First-principles data

HSE06 gives orthorhombic RbIO3 (space group Pmn2_1) a calculated bandgap of 4.12 eV. Measurements on RbIO3 (R3m) find an optical gap of 4.0 eV (at an unstated temperature).
HSE06 gives the (110) face of tetragonal LaPd2GeSb (space group P4/nmm) (8.9 Å slab) a calculated bandgap of 0.00 eV.
HSE06 predicts that monoclinic LuAg5 (space group C2/m) has a calculated bandgap of 0.00 eV.
HISS gives the (100) face of tetragonal CaPdAuAg (space group I-4m2) (4.2 Å slab) a calculated bandgap of 0.00 eV.
PBEsol predicts that the (101) face of tetragonal YGeS (space group P4/nmm) (17.2 Å slab) has a calculated bandgap of 0.00 eV.
HISS predicts that the (100) face of tetragonal La2Y2Ge2O (space group I4/mmm) (11.3 Å slab) has a calculated bandgap of 0.00 eV.
HISS predicts that tetragonal Ca4PtAu (space group P4/mmm) has a calculated bandgap of 0.00 eV.
HISS predicts that DyAu2In (space group Fm-3m) has a calculated bandgap of 0.00 eV.
HSE06 predicts that monoclinic TiGeO4 (space group P2_1/c) has a calculated bandgap of 3.15 eV.
HSE12s gives the (100) face of tetragonal VFePtPd (space group I-4m2) (3.8 Å slab) a calculated bandgap of 0.00 eV.
HSE06 predicts that the (110) face of monoclinic BaCuSn (space group C2/m) (16.6 Å slab) has a calculated bandgap of 0.00 eV.
HSE06 gives the (101) face of tetragonal Sc3CuAl2 (space group P4/mmm) (15.3 Å slab) a calculated bandgap of 0.00 eV.